At the r2SCAN level, AgAuSn in F-43m, No. 216 shows a c44 of 9.45 GPa, an isotropic Poisson ratio (VRH) of 0.460, a longitudinal sound speed in the polycrystalline material of 2.980 km/s, a speed of sound (shear waves, polycrystal) of 0.812 km/s and a Debye temperature derived from elastic moduli of 97.90 K.
At the PET-OMAD-S+D3(BJ) (machine-learned potential) level, Bi3InTe6 in R3m, No. 160 shows a c44 of 26.78 GPa and an isotropic Poisson ratio (VRH) of 0.316.
At the PET-OMAD-S (machine-learned potential) level, RbLaSe2 in R-3m (on the lattice of RbLaS2) shows a c44 of 33.05 GPa, an isotropic Poisson ratio (VRH) of 0.324, a longitudinal sound speed in the polycrystalline material of 3.861 km/s, a speed of sound (shear waves, polycrystal) of 1.970 km/s and a Debye temperature derived from elastic moduli of 212.1 K.
At the PET-OMat-S (machine-learned potential) level, HfNb2Si2C5 in P3m1 shows a c44 of 31.53 GPa, an isotropic Poisson ratio (VRH) of 0.355, a longitudinal sound speed in the polycrystalline material of 6.444 km/s, a speed of sound (shear waves, polycrystal) of 3.053 km/s and a Debye temperature derived from elastic moduli of 432.5 K.
At the PET-OMat-S (machine-learned potential) level, U2RhMg8 in P4/mmm shows a c44 of 33.91 GPa, an isotropic Poisson ratio (VRH) of 0.263, a longitudinal sound speed in the polycrystalline material of 3.917 km/s, a speed of sound (shear waves, polycrystal) of 2.221 km/s and a Debye temperature derived from elastic moduli of 256.0 K.
According to SevenNet-0 (machine-learned potential), YRu2GeSi in I4mm, No. 107 has a c44 of 33.53 GPa, an isotropic Poisson ratio (VRH) of 0.363, a longitudinal sound speed in the polycrystalline material of 5.138 km/s, a speed of sound (shear waves, polycrystal) of 2.385 km/s and a Debye temperature derived from elastic moduli of 308.3 K.
At the PET-OMat-S (machine-learned potential) level, Ba3Mo2O9 in R-3m shows a c44 of 35.85 GPa, an isotropic Poisson ratio (VRH) of 0.270, a longitudinal sound speed in the polycrystalline material of 4.965 km/s, a speed of sound (shear waves, polycrystal) of 2.789 km/s and a Debye temperature derived from elastic moduli of 377.2 K.
At the PET-OMat-S (machine-learned potential) level, Y2Zn2In in P4/mbm shows a c44 of 48.88 GPa, an isotropic Poisson ratio (VRH) of 0.238, a longitudinal sound speed in the polycrystalline material of 4.341 km/s, a speed of sound (shear waves, polycrystal) of 2.547 km/s and a Debye temperature derived from elastic moduli of 295.7 K.
According to PBEsol, Cd2Zn3STe4 in R3m has a c44 of 16.62 GPa, an isotropic Poisson ratio (VRH) of 0.332, a longitudinal sound speed in the polycrystalline material of 3.594 km/s, a speed of sound (shear waves, polycrystal) of 1.801 km/s and a Debye temperature derived from elastic moduli of 196.8 K.
According to Stillinger-Weber (force field), Hg7Se5Te2 in R3m, No. 160 has a c44 of 15.51 GPa, an isotropic Poisson ratio (VRH) of 0.344, a longitudinal sound speed in the polycrystalline material of 2.919 km/s, a speed of sound (shear waves, polycrystal) of 1.424 km/s and a Debye temperature derived from elastic moduli of 153.9 K.
At the PET-OMat-S (machine-learned potential) level, La3RuGa2Zn3 in P-62m, No. 189 shows a c44 of 39.55 GPa, an isotropic Poisson ratio (VRH) of 0.324, a longitudinal sound speed in the polycrystalline material of 3.399 km/s, a speed of sound (shear waves, polycrystal) of 1.734 km/s and a Debye temperature derived from elastic moduli of 205.5 K.
At the PET-OMat-S+D3(BJ) (machine-learned potential) level, In2Ga5Sb7 in R3m shows a c44 of 21.80 GPa, an isotropic Poisson ratio (VRH) of 0.278, a Vickers hardness HV from an empirical formula of 3.704 GPa, a longitudinal sound speed in the polycrystalline material of 3.791 km/s, a speed of sound (shear waves, polycrystal) of 2.101 km/s and a Debye temperature derived from elastic moduli of 222.9 K.
At the SevenNet-0 (machine-learned potential) level, BaHOI in P6_3mc, No. 186 shows a c44 of 5.77 GPa, an isotropic Poisson ratio (VRH) of 0.326, a longitudinal sound speed in the polycrystalline material of 2.898 km/s, a speed of sound (shear waves, polycrystal) of 1.474 km/s and a Debye temperature derived from elastic moduli of 163.1 K.
According to MACE-MPA-0 (machine-learned potential), Fe5Co4Ni in P4/m has a c44 of 140.5 GPa, an isotropic Poisson ratio (VRH) of 0.299, a longitudinal sound speed in the polycrystalline material of 6.292 km/s, a speed of sound (shear waves, polycrystal) of 3.372 km/s and a Debye temperature derived from elastic moduli of 494.1 K.
According to PET-MAD-S 1.6 (machine-learned potential), CaMoO4 in I4_1/a, No. 88 (at 16 GPa) has a c44 of 48.89 GPa, an isotropic Poisson ratio (VRH) of 0.414, a longitudinal sound speed in the polycrystalline material of 6.231 km/s, a speed of sound (shear waves, polycrystal) of 2.384 km/s and a Debye temperature derived from elastic moduli of 358.8 K. In experiments on CaMoO4 (I41/a) at ambient pressure, the C44 is 36.9 GPa (single crystal, 293 K), the Poisson's ratio is 0.291 (293 K, Hill average from single-crystal elastic constants), the transverse speed of sound is 3.06 km/s (293 K, Hill average from single-crystal elastic constants) and the Debye temperature is 432.8 K (298 K, from elastic constants, Hill average from single-crystal elastic constants, ultrasonic pulse). In experiments on CaMoO4 (tetragonal, I41/a) at ambient pressure, the longitudinal speed of sound is 5.601 km/s (single crystal, 298 K, Hill average of single-crystal constants, adiabatic, ultrasonic pulse).
At the HSE03 level, ordered HfGa0.5Al1.5 in R-3m, No. 166 shows a c44 of 101.2 GPa, an isotropic Poisson ratio (VRH) of 0.187, a longitudinal sound speed in the polycrystalline material of 5.550 km/s, a speed of sound (shear waves, polycrystal) of 3.445 km/s and a Debye temperature derived from elastic moduli of 439.1 K.
At the LDA level, AgZn5 in P-62m, No. 189 shows a c44 of 82.67 GPa, an isotropic Poisson ratio (VRH) of 0.264, a longitudinal sound speed in the polycrystalline material of 5.189 km/s, a speed of sound (shear waves, polycrystal) of 2.937 km/s and a Debye temperature derived from elastic moduli of 410.0 K.
According to PET-OMat-S (machine-learned potential), LaTiCu2Ni2 in P-3m1, No. 164 has a c44 of 9.79 GPa, an isotropic Poisson ratio (VRH) of 0.434, a longitudinal sound speed in the polycrystalline material of 3.925 km/s, a speed of sound (shear waves, polycrystal) of 1.336 km/s and a Debye temperature derived from elastic moduli of 177.3 K.
At the MACE-MPA-0 (machine-learned potential) level, Ti4InO3 in P6_3/mmc, No. 194 (on the lattice of Ti4InN3) shows a c44 of 72.72 GPa, an isotropic Poisson ratio (VRH) of 0.330, a longitudinal sound speed in the polycrystalline material of 6.149 km/s, a speed of sound (shear waves, polycrystal) of 3.097 km/s and a Debye temperature derived from elastic moduli of 451.4 K.
At the PET-OMat-S (machine-learned potential) level, Hf2MnOs3 in R-3m, No. 166 shows a c44 of 66.09 GPa, an isotropic Poisson ratio (VRH) of 0.363, a longitudinal sound speed in the polycrystalline material of 4.320 km/s, a speed of sound (shear waves, polycrystal) of 2.001 km/s and a Debye temperature derived from elastic moduli of 264.5 K.
At the MACE-MPA-0 (machine-learned potential) level, kotulskite (PdTe) in P63/mmc shows a c44 of 14.85 GPa, an isotropic Poisson ratio (VRH) of 0.415, a longitudinal sound speed in the polycrystalline material of 3.543 km/s, a speed of sound (shear waves, polycrystal) of 1.349 km/s and a Debye temperature derived from elastic moduli of 161.6 K. In experiments on it, the Debye temperature is 213 K (NiAs-type hexagonal, single crystal, calorimetric, low-temperature specific heat).
According to BEEF-vdW, Ag3TlTiS4 in P-43m, No. 215 has a c44 of 2.55 GPa, an isotropic Poisson ratio (VRH) of 0.415, a longitudinal sound speed in the polycrystalline material of 2.764 km/s, a speed of sound (shear waves, polycrystal) of 1.053 km/s and a Debye temperature derived from elastic moduli of 117.7 K.
At the PET-OMat-S (machine-learned potential) level, Mg2Hg3ZnS6 in P3m1 (on the lattice of Cd2Hg3ZnS6) shows a c44 of 17.98 GPa, an isotropic Poisson ratio (VRH) of 0.305, a longitudinal sound speed in the polycrystalline material of 3.771 km/s, a speed of sound (shear waves, polycrystal) of 1.999 km/s and a Debye temperature derived from elastic moduli of 225.8 K.
At the PET-OMAD-S (machine-learned potential) level, Pd6TlSb in P4/mmm, No. 123 shows a c44 of 62.25 GPa, an isotropic Poisson ratio (VRH) of 0.351, a longitudinal sound speed in the polycrystalline material of 4.302 km/s, a speed of sound (shear waves, polycrystal) of 2.059 km/s and a Debye temperature derived from elastic moduli of 274.1 K.